DFT-r2SCAN gives Mn2Cu9Sb (P4/mmm, no. 123) (1.5 GPa) a magnetic moment of 0.75 μB per atom.
SevenNet-0 (machine-learned potential) gives CdIn2SiO6 (R3, no. 146) (R3 chemical order, 62% hetero-pairs) a transverse acoustic velocity vT in polycrystalline form of 3.155 km/s and a Debye temperature from elastic constants of 463.6 K.
DFT-r2SCAN gives TiV3C3 (R3m, no. 160) (ε_biax = +1.5% in the (0001) plane) a strain perpendicular to the (0001) plane of -1.178 %.
DFT-PBEsol gives BaSr2Mg3O6 (C2) a hole eff. mass (directional harmonic avg.) of 2.845 m_0.
DFT-r2SCAN gives LiH (Fm-3m, no. 225) an average volume per atom of 8.2 A^3/atom. Measurements on LiH (Fm-3m) find a volume of 8.16 Å³/atom (diffraction).
DFT-HSE06 predicts that K4IrS4 (C2/m, no. 12) (remark: not the ground state; without LO-TO splitting) has a highest-frequency Γ mode without LO–TO splitting of 391 cm^-1.
GFN1-xTB (tight binding) predicts that GeSi5 (P3m1, no. 156) has an average volume per atom of 22.4 A^3/atom.
DFT-PBEsol predicts that Y2Si2O7 (P2_1/m, no. 11) (ε_biax = -1% in the (001) plane) has an electron band mass of 0.47 m_0.
DFT-r2SCAN gives BaMgBiTaO6 (F-43m, no. 216) a calculated band gap of 1.76 eV.
DFT-PBEsol gives FeSnPb (Ima2, no. 46) (FM spin arrangement) a density of states N(E) averaged over approximately EF ± 0.4 eV of 0.722 states/eV per atom, a spin polarization near the Fermi level of -30.55 % and a maximum site-projected spin moment of 2.032 Bohr magnetons.
DFT-HSE06 predicts that andalusite (Al2SiO5) has a calculated smallest valence-to-conduction band gap at the same k-point of 6.831 eV and a 50th-percentile optical transition energy of 15.27 eV. As measured, it has a band gap of 9.2 eV (andalusite, 300 K, normal-incidence specular reflectance).
DFT-HSE06 predicts that zinc-blende CoN ((110)-plane biaxial strain: +2%, cell clamped out of plane) has a calculated band gap of 0.00 eV.
DFT-HSE06 gives Y3Sc3Ga2N8 (R3m, no. 160) a ρ_calc of 5.661 g/cm^3, an average nearest-neighbor distance of 2.270 Å, a cell length a of 3.255 Å, a c of 62.62 Å and an average of the 6 shortest interatomic distances from the Ga site of 2.210 Å.
AM05 gives hcp Al (P63/mmc) (at 5 GPa) a density of states N(E) averaged over approximately EF ± 0.2 eV of 0.402 states/eV per atom and an average band velocity magnitude at EF of 14.42 10⁵ m/s.
DFT-HSE06 gives VAu2 (Cmcm) (+2.4% biaxial strain in the (010) plane) an average volume per atom of 17.6 A^3/atom. When unstrained VAu2 (Cmcm) is measured, the volume is 15.93 Å³/atom (diffraction).
DFT-PBEsol predicts that NaBiS2 (R-3m, no. 166) (initial structure: P-3m1) has a ρ_calc of 5.244 g/cm^3, an average nearest-neighbor distance of 2.841 Å, a cell length a of 4.013 Å, a c of 20.16 Å and a minimum nearest-neighbour distance for Bi of 2.819 Å.